Computed values

We ran r2SCAN on In2TeSe [Fmmm] (-2.25% biaxial strain in the (010) plane) and found that its volume is 30.3 Å³ per atom. We ran N12 on SrRuTeO6 [P312] and found that its net moment is 0.22 μB per atom. When cubic perovskite SnTiO3 (started as Pm-3m) is calculated with PBEsol, the energy of formation is -2.32 eV per atom. When Ti3W3Al2C4 [P3m1] (+1.6% uniaxial strain along [0001], other dimensions held) is calculated with r2SCAN, the mean distance to the nearest neighbour is 2.239 Å, the shortest distance from W to its first shell of neighbours is 2.113 Å and the longest distance from W to its first shell of neighbours is 2.133 Å. When TaW7 [Immm] is calculated with GFN1-xTB (tight binding), the shear modulus (Hill average) is 154.2 GPa, the Young's modulus (Hill average) is 397.9 GPa, the Poisson's ratio (Hill average) is 0.290, the longitudinal speed of sound in a polycrystal is 5.343 km/s, the transverse speed of sound in a polycrystal is 2.904 km/s and the elastic Debye temperature is 377.6 K. When Ba2CoCuN2 [Pmmm] is calculated with PET-OMat-S (machine-learned potential), the bulk modulus is 84 GPa. When Ga2Te2S3 [C2/m] is calculated with HSE06+D3 (remark: doubtful), the hole mass (harmonic mean over directions) is 0.234 m_e. We ran CHGNet 0.3.0 (machine-learned potential) on Ca3WO6 [Fm-3m] (at 3 GPa) and found that its volume is 13.9 Å³ per atom. When Ca3WO6 (P21/c) at ambient pressure is measured, the volume is 12.91 Å³/atom (diffraction). When C16H10ZnN4S4 [C2] (+2% biaxial strain in the (010) plane) is calculated with r2SCAN+D3(BJ)-ATM, the hole mass (harmonic mean over directions) is 4.371 m_e, the energy relative to the unstrained cell is 0.363 meV/atom and the mean in-plane stress, positive in tension is 0.233 GPa. We ran PBEsol on Hf6PtSn [P-3] and found that its energy of formation is -0.45 eV per atom. When KRbLiHgF6 [P42/mmc] is calculated with r2SCAN, the density is 5.022 g/cm³, the mean distance to the nearest neighbour is 2.215 Å, the lattice constant a is 5.934 Å and the lattice constant c is 8.377 Å. When Tl2RuCl2Br4 [C2/m] (-2.25% biaxial strain in the (010) plane, other dimensions held) is calculated with PBEsol, the density of states within about 0.2 eV of the Fermi level is 0.533 states/eV per atom, the spin polarisation near the Fermi level is -79.74 %, the largest spin moment on one atom is 1.249 μB, the energy relative to the unstrained cell is 4.673 meV/atom and the mean in-plane stress, positive in tension is -1.220 GPa.